First-principles data

Calculations on MgS₂O₇ [C2] with PBEsol, harmonic yield a minimum PBEsol ω_opt at Γ (< 0 if imaginary) of 97 cm^-1, an ω_max(Γ) (PBEsol, no NAC) of 1300 cm^-1, a PBEsol-calculated frequency of the lowest-lying cell-doubling phonon (negative for an unstable mode) of 29 cm^-1, a PBEsol frequency of the most unstable phonon mode (negative, or 0 if no mode is unstable) of 0 cm^-1, a maximum phonon frequency (PBEsol) of 1371 cm^-1 and an average phonon frequency (PBEsol) of 521 cm^-1.

Calculations on NaAlSiS₄ [I-4] with PBEsol, harmonic yield a minimum PBEsol ω_opt at Γ (< 0 if imaginary) of 82 cm^-1, an ω_max(Γ) (PBEsol, no NAC) of 524 cm^-1, a PBEsol-calculated frequency of the lowest-lying cell-doubling phonon (negative for an unstable mode) of 12 cm^-1, a PBEsol frequency of the most unstable phonon mode (negative, or 0 if no mode is unstable) of 0 cm^-1, a maximum phonon frequency (PBEsol) of 569 cm^-1 and an average phonon frequency (PBEsol) of 260 cm^-1.

With PBEsol, harmonic, we obtain for RbCoO₂ [Cmcm] a minimum PBEsol ω_opt at Γ (< 0 if imaginary) of 69 cm^-1, an ω_max(Γ) (PBEsol, no NAC) of 661 cm^-1, a PBEsol-calculated frequency of the lowest-lying cell-doubling phonon (negative for an unstable mode) of 36 cm^-1, a PBEsol frequency of the most unstable phonon mode (negative, or 0 if no mode is unstable) of 0 cm^-1, a maximum phonon frequency (PBEsol) of 697 cm^-1 and an average phonon frequency (PBEsol) of 286 cm^-1.

Calculations on Y₃ScO₆ [R-3] with PBEsol, harmonic yield a minimum PBEsol ω_opt at Γ (< 0 if imaginary) of 105 cm^-1, an ω_max(Γ) (PBEsol, no NAC) of 627 cm^-1, a PBEsol-calculated frequency of the lowest-lying cell-doubling phonon (negative for an unstable mode) of 78 cm^-1, a PBEsol frequency of the most unstable phonon mode (negative, or 0 if no mode is unstable) of 0 cm^-1, a maximum phonon frequency (PBEsol) of 649 cm^-1 and an average phonon frequency (PBEsol) of 330 cm^-1.

With PBEsol, harmonic, we obtain for Ra₂AcSbO₆ [R-3] a minimum PBEsol ω_opt at Γ (< 0 if imaginary) of 32 cm^-1, an ω_max(Γ) (PBEsol, no NAC) of 686 cm^-1, a PBEsol-calculated frequency of the lowest-lying cell-doubling phonon (negative for an unstable mode) of 40 cm^-1, a PBEsol frequency of the most unstable phonon mode (negative, or 0 if no mode is unstable) of 0 cm^-1, a maximum phonon frequency (PBEsol) of 686 cm^-1 and an average phonon frequency (PBEsol) of 256 cm^-1.

Calculations on Cs₂ThF₆ [P-3m1] with PBEsol, harmonic yield a minimum PBEsol ω_opt at Γ (< 0 if imaginary) of -41 cm^-1, an ω_max(Γ) (PBEsol, no NAC) of 513 cm^-1, a PBEsol-calculated frequency of the lowest-lying cell-doubling phonon (negative for an unstable mode) of 11 cm^-1, a PBEsol frequency of the most unstable phonon mode (negative, or 0 if no mode is unstable) of -41 cm^-1 and a maximum phonon frequency (PBEsol) of 514 cm^-1.

Calculations on PdTa₂S₆ [C2/m] with PBEsol, harmonic yield a minimum PBEsol ω_opt at Γ (< 0 if imaginary) of 74 cm^-1, an ω_max(Γ) (PBEsol, no NAC) of 413 cm^-1, a PBEsol-calculated frequency of the lowest-lying cell-doubling phonon (negative for an unstable mode) of -8 cm^-1 and a maximum phonon frequency (PBEsol) of 413 cm^-1.

With PBEsol, harmonic, we obtain for KBrF₆ [F-43m] a minimum PBEsol ω_opt at Γ (< 0 if imaginary) of -23 cm^-1, an ω_max(Γ) (PBEsol, no NAC) of 555 cm^-1, a PBEsol-calculated frequency of the lowest-lying cell-doubling phonon (negative for an unstable mode) of -20 cm^-1, a PBEsol frequency of the most unstable phonon mode (negative, or 0 if no mode is unstable) of -23 cm^-1 and a maximum phonon frequency (PBEsol) of 601 cm^-1. In the lab, KBrF6 (R-3) shows a highest zone-centre phonon of 566 cm⁻¹ (powder, Raman spectroscopy at room temperature).

Calculations on MgZrI₄ [P3m1] with PBEsol, harmonic yield a minimum PBEsol ω_opt at Γ (< 0 if imaginary) of 12 cm^-1, an ω_max(Γ) (PBEsol, no NAC) of 311 cm^-1, a PBEsol-calculated frequency of the lowest-lying cell-doubling phonon (negative for an unstable mode) of 7 cm^-1, a PBEsol frequency of the most unstable phonon mode (negative, or 0 if no mode is unstable) of 0 cm^-1, a maximum phonon frequency (PBEsol) of 323 cm^-1 and an average phonon frequency (PBEsol) of 125 cm^-1.

Calculations on ordered Na₀.₂Li₀.₈F [I4/m] with PBEsol, harmonic yield a minimum PBEsol ω_opt at Γ (< 0 if imaginary) of 108 cm^-1, an ω_max(Γ) (PBEsol, no NAC) of 483 cm^-1, a PBEsol-calculated frequency of the lowest-lying cell-doubling phonon (negative for an unstable mode) of 117 cm^-1, a PBEsol frequency of the most unstable phonon mode (negative, or 0 if no mode is unstable) of 0 cm^-1, a maximum phonon frequency (PBEsol) of 603 cm^-1 and an average phonon frequency (PBEsol) of 283 cm^-1.

With PBEsol, harmonic, we obtain for BePt(CN)₂ [R3m] a minimum PBEsol ω_opt at Γ (< 0 if imaginary) of 107 cm^-1, an ω_max(Γ) (PBEsol, no NAC) of 2201 cm^-1, a PBEsol-calculated frequency of the lowest-lying cell-doubling phonon (negative for an unstable mode) of 37 cm^-1, a PBEsol frequency of the most unstable phonon mode (negative, or 0 if no mode is unstable) of 0 cm^-1, a maximum phonon frequency (PBEsol) of 2220 cm^-1 and an average phonon frequency (PBEsol) of 570 cm^-1.

Calculations on ThV2O7 [R-3m] with PBEsol, harmonic yield a minimum PBEsol ω_opt at Γ (< 0 if imaginary) of 36 cm^-1, an ω_max(Γ) (PBEsol, no NAC) of 971 cm^-1, a PBEsol-calculated frequency of the lowest-lying cell-doubling phonon (negative for an unstable mode) of 12 cm^-1, a PBEsol frequency of the most unstable phonon mode (negative, or 0 if no mode is unstable) of 0 cm^-1, a maximum phonon frequency (PBEsol) of 997 cm^-1 and an average phonon frequency (PBEsol) of 360 cm^-1.

Calculations on Rb2LiLuF6 [Fm-3m] with PBEsol, harmonic yield a minimum PBEsol ω_opt at Γ (< 0 if imaginary) of 74 cm^-1, an ω_max(Γ) (PBEsol, no NAC) of 491 cm^-1, a PBEsol-calculated frequency of the lowest-lying cell-doubling phonon (negative for an unstable mode) of 42 cm^-1, a PBEsol frequency of the most unstable phonon mode (negative, or 0 if no mode is unstable) of 0 cm^-1, a maximum phonon frequency (PBEsol) of 491 cm^-1 and an average phonon frequency (PBEsol) of 198 cm^-1.

Calculations on Zr₅BeIn₃ [P6₃/mcm] (element: Be) with PBEsol, harmonic yield a minimum PBEsol ω_opt at Γ (< 0 if imaginary) of 19 cm^-1, an ω_max(Γ) (PBEsol, no NAC) of 471 cm^-1, a PBEsol-calculated frequency of the lowest-lying cell-doubling phonon (negative for an unstable mode) of 4 cm^-1, a PBEsol frequency of the most unstable phonon mode (negative, or 0 if no mode is unstable) of 0 cm^-1, a maximum phonon frequency (PBEsol) of 473 cm^-1 and an average phonon frequency (PBEsol) of 165 cm^-1.

Calculations on BaThO₃ [R-3c] with PBEsol, harmonic yield a minimum PBEsol ω_opt at Γ (< 0 if imaginary) of -48 cm^-1, an ω_max(Γ) (PBEsol, no NAC) of 689 cm^-1, a PBEsol-calculated frequency of the lowest-lying cell-doubling phonon (negative for an unstable mode) of -25 cm^-1, a PBEsol frequency of the most unstable phonon mode (negative, or 0 if no mode is unstable) of -48 cm^-1 and a maximum phonon frequency (PBEsol) of 689 cm^-1.

Calculations on RbBiHf₂O₆ [Amm2] with PBEsol, harmonic yield a minimum PBEsol ω_opt at Γ (< 0 if imaginary) of 49 cm^-1, an ω_max(Γ) (PBEsol, no NAC) of 746 cm^-1, a PBEsol-calculated frequency of the lowest-lying cell-doubling phonon (negative for an unstable mode) of -69 cm^-1, a PBEsol frequency of the most unstable phonon mode (negative, or 0 if no mode is unstable) of -69 cm^-1 and a maximum phonon frequency (PBEsol) of 806 cm^-1.